formula & space group & system & theory & remark & result & observed \\
\hline
Si3GeTe4I4 & P1 & -2.25% biaxial strain in the (010) plane & PET-OMat-S+D3(BJ) (machine-learned potential) & - & volume 33.6 Å³/atom & - \\
Li3InAl2S6 & I-4 & - & PET-MAD-S 1.6 (machine-learned potential) & - & shear modulus (Hill average) 21.97 GPa; Young's modulus (Hill average) 56.66 GPa; elastic constant C11 62.07 GPa; elastic constant C12 30.33 GPa; elastic constant C13 38.86 GPa; elastic constant C33 65.50 GPa & - \\
Ru2Cu & I4/mmm & in the unit cell of Ru2Pt & DFT-LDA & - & computed band gap 0.00 eV & - \\
PbGaAlSe4 & P4/nbm & - & r2SCAN+rVV10 & - & volume 26.0 Å³/atom & - \\
MgZnMo2N4 & P-3m1 & - & optB88-vdW & - & hole mass (harmonic mean over directions) 0.694 m_e & - \\
Pt2S3Te & P3m1 & ε_biax = +1.5% in the (0001) plane & HSE06+D3(BJ) & - & volume 18.2 Å³/atom & - \\
LiLuS2 & R-3m & - & mTASK & - & computed band gap 3.27 eV & - \\
LuTaO4 & C2/m & - & HSE & - & computed smallest direct gap 5.957 eV & - \\
SrB2SiS6 & P1 & - & MACE-MPA-0 (machine-learned potential) & - & shear modulus (Hill average) 25.05 GPa; Young's modulus (Hill average) 64.17 GPa; Poisson's ratio (Hill average) 0.281; longitudinal speed of sound in a polycrystal 5.306 km/s; transverse speed of sound in a polycrystal 2.930 km/s; elastic Debye temperature 365.8 K & - \\
Cs3PS4 & I-43m & - & AM05 & - & volume 37.2 Å³/atom & - \\
Y6AlGaCN & F-43m & - & HSE & - & formation energy -0.85 eV/atom & - \\
WRhO4 & Cmmm & in the unit cell of WCrO4 & AM05 & - & density of states within about 0.4 eV of the Fermi level 0.260 states/eV per atom & - \\
AgAlS2 & Pna2_1 & under 6 GPa pressure & HSE & - & computed smallest direct gap 3.498 eV & AgAlS2 (I-42d): band gap = 3.19 eV (the energy of the direct band-edge exciton, at 300 K, by thermoreflectance spectroscopy, on a single crystal) \\
CdSe & P4_2/mnm & - & LAK & - & volume 31.9 Å³/atom & CdSe (P63mc): volume = 28.05 Å³/atom (diffraction) \\
YCo & Cmcm & on the lattice of YGe & SevenNet-l3i5 (machine-learned potential) & - & lowest optical phonon at the zone centre (negative if imaginary) 63.04 cm⁻¹ & - \\
NiWTe & P3m1 & - & rVV10 & without LO-TO splitting & highest zone-center phonon frequency 184 cm-1 & - \\